Calculated properties

[DFT (PBE)] Fe17Ho2C3 in R-3m, #166: formation enthalpy = -0.09 eV atom⁻¹
[HSE06 hybrid DFT] ScSbSe2Te, sheet: theoretical smallest direct gap = 1.763 eV
[HSE06 hybrid DFT] AlIn7P6Sb2 in Pm, #6: theoretical E_gap = 0.38 eV
[PET-OMat-S+D3(BJ) (machine-learned potential)] SnHfS2Se2 in P3m1, #156, under biaxial strain of +3% in the (0001) plane: mean atomic volume = 24.4 A^3/atom
[DFT (PBEsol)] Na2La2Si3O10 in I4/mmm: Θ_D (elastic) = 625.2 K
[optB88-vdW] Nb2HfCN2 in P3m1, #156: N(E) within ~0.2 eV of E_F = 0.416 states/eV per atom
[DFT-LDA] C54 TiSi2 in Fddd: mean atomic volume = 13.5 A^3/atom [experiment: volume = 14.14 Å³/atom (diffraction)]
[r2SCAN meta-GGA] wurtzite magnesia in P6_3mc, #186, under biaxial strain of +3% in the (11-20) plane: m_e* = 0.36 m₀
[DFT (PBEsol)] WIrO5 in Amm2, #38: lattice parameter a = 3.764 angstrom, b lattice parameter = 3.918 angstrom, c-axis length = 12.34 angstrom, crystallographic density D_x = 8.322 g/cm^3, mean NN distance = 1.891 angstrom
[r2SCAN+rVV10] MgGe2TiO5 in P3m1, #156 (remark: doubtful): c-axis length = 15.47 angstrom
[DFT (PBEsol)] GaIn4N5 in R-3m, #166 (remark: doubtful: the gap is so narrow that the bands may be inverted): m_h* (harmonic average over directions) = 0.559 m₀
[HSE06@PBE] HfZrPbBaO6 in I-4, #82: theoretical smallest direct gap = 5.067 eV
[HSE06@PBE] HfSn2GeN4 in Cm, #8, +1.5% [100] uniaxial strain: theoretical E_gap = 1.94 eV
[revPBE] L12-ordered PtFe3: magnetization M = 2.13 Bohr magnetons per atom [experiment: saturation moment per atom = 2.24 μB (Cu3Au type, 0 K, ordered state)]
[PBE+D3(BJ)] BiSbTe3 in R3m, R3m order with 33% unlike pairs: mean atomic volume = 32.5 A^3/atom
[r2SCAN meta-GGA] PtTiSiGe in Pmc2_1, #26: mean atomic volume = 16.1 A^3/atom
[PET-MAD-S 1.6 (machine-learned potential)] SnSiO4 in P2: mean atomic volume = 15.1 A^3/atom
[DFT (PBEsol)] Y2AlN3 in P63mc, on the lattice of In2AlN3: bulk modulus B_0 = 192 GPa
[DFT (PBEsol)] W3HfSi8 in Cmmm, #65 (remark: doubtful: the k-mesh, or the interpolation on it, may be too coarse): N(E) within ~0.4 eV of E_F = 0.231 states/eV per atom
[DFT (PBEsol)] Mn2PtMo in F-43m, #216: magnetization M = 1.15 Bohr magnetons per atom
[r2SCAN meta-GGA] cuprous chromite in C2/m, #12, +0.8% [001] uniaxial strain: m_e* = 0.87 m₀
[TPSS] In2AlY3N6 in P31m, #157: m_h* (harmonic average over directions) = 2.005 m₀
[r2SCAN meta-GGA] PbAl2SrO6 in P4/mmm, #123: N(E) within ~0.2 eV of E_F = 0.505 states/eV per atom
[DFT-LDA] alpha-CrSr2O4 in I4/mmm, #139: formation enthalpy = -3.07 eV atom⁻¹